tantalum arsenide (TaAs) (F-43m, No. 216) by MACE-MPA-0 (machine-learned potential) -> energy relative to the I41md phase 994.2 meV/atom
tin magnesium oxide (Sn3MgO4) (Amm2, No. 38), biaxially strained by +0.8% in the (001) plane by PBE+D3(BJ) (remark: without LO-TO splitting) -> highest Γ-point phonon frequency 554 cm⁻¹
cesium nickel cadmium oxide (Cs6NiCdO2) (P-6m2, No. 187), biaxially strained by -0.5% in the (10-10) plane by MACE-MPA-0 (machine-learned potential) -> strain energy 0.077 meV/atom, avg. in-plane stress (+ = tension) -0.049 GPa
Cd3STe2 (Cm), +1.2% biaxial strain in the (001) plane by r²SCAN -> calculated band-gap energy 0.68 eV
wurtzite ZnTe by GGA-PBE -> volume 29.5 Å3/atom; vs experimental value: volume = 27.59 Å³/atom (diffraction)
indium gallium nitride (InGaN2) (Pmn21, No. 31), biaxially strained by -2% in the (001) plane by GFN1-xTB (tight binding) -> strain energy 6.651 meV/atom, avg. in-plane stress (+ = tension) -3.680 GPa
copper gallium oxide (CuGaO2) (P4/mmm, No. 123) by PBE+rVV10L -> volume 10.3 Å3/atom; vs experimental value: CuGaO2 (R-3m): volume = 11.32 Å³/atom (diffraction)
In7P6As (Imm2, No. 44), uniaxial [001] strain of -1.5% by PET-OMat-S (machine-learned potential) -> strain energy 0.963 meV/atom, tension-positive uniaxial stress -0.758 GPa
intermetallic WNb2 (P-3m1, No. 164), biaxially strained by +0.5% in the (0001) plane by PET-OMAD-S (machine-learned potential) (remark: without LO-TO splitting) -> highest Γ-point phonon frequency 188 cm⁻¹
Sn6SSe5 (P2/m, No. 10) by SevenNet-l3i5 (machine-learned potential) -> bulk modulus B0 50 GPa
Rb2FBr (P4/mbm, No. 127), uniaxial [100] strain of +0.5% by r²SCAN (remark: doubtful) -> orientationally averaged effective hole mass (harmonic average) 1.088 mₑ
Ga2Se2Te (R3m, No. 160) by PBE+D3(BJ) -> volume 23.0 Å3/atom; vs experimental value: Ga2Se2Te (I41md): volume = 28.26 Å³/atom (diffraction)
Se (P3121, No. 152) by PBEsol+D4 -> bulk modulus B0 39 GPa; vs experimental value: bulk modulus = 9.1 GPa (hexagonal, 298 K)
potassium tantalum oxide (KTaO3) (Pm-3m, No. 221) by GGA-PBEsol -> ρ_calc 7.025 g/cm3, ⟨dNN⟩ 2.158 Å, lattice parameter along the a axis 3.987 Å, ⟨dNN⟩ (K site, 6-fold coordination) 2.819 Å; vs experimental value: density = 7.022 g/cm³ (cubic perovskite, calculated from crystal structure), a = 3.98 Å (cubic)
Hf3GeO8 (Pmmm) by GGA-PBE -> calculated min. direct gap 1.474 eV
aluminum niobium oxide (AlNbO4) (Imm2, No. 44), biaxially strained by +3% in the (001) plane by GGA-PBEsol (remark: doubtful) -> effective mass of electrons 1.37 mₑ
CuAu-type GaInAs2, +3% [110] uniaxial strain, lateral dimensions fixed by AM05 -> calculated band-gap energy 0.00 eV; vs experimental value: Ga0.5In0.5As (alloy): band gap = 0.8 eV (polycrystal, 100 K, direct, n = 5e16 to 2.5e18 cm-3, photoconductivity)
Li2Ag4ZnPb (R-3m), -2.4% biaxial strain in the (0001) plane by rSCAN -> DOS within ~0.2 eV of EF 0.272 states/eV per atom
indium gallium aluminum oxide (In2GaAlO6) (P-6m2, No. 187) by RPBE+D3 -> effective mass of electrons 0.23 mₑ
ZrHfN2F2 (P-4m2, No. 115), uniaxial [110] strain of +1% by GGA-PBEsol (remark: without LO-TO splitting) -> highest Γ-point phonon frequency 653 cm⁻¹
tin carbide (SnC) (R3m, No. 160) by GGA-PBEsol -> enthalpy of formation 0.78 eV per atom
intermetallic TiCu (P4/mmm, No. 123) by r²SCAN (remark: doubtful: it includes the strain energy of another functional's geometry) -> enthalpy of formation -0.10 eV per atom; vs experimental value: TiCu (P4/nmm): formation enthalpy = -19.2 kJ/mol (powder, high-temperature calorimetry)
proustite (Ag3AsS3) by GGA-PBE -> volume 22.8 Å3/atom; vs experimental value: volume = 21.03 Å³/atom (300 K, diffraction)
δ-NbN by r2SCAN+SOC (remark: doubtful: it includes the strain energy of another functional's geometry) -> relative energy E_rel vs. the WC-type polymorph 225.2 meV/atom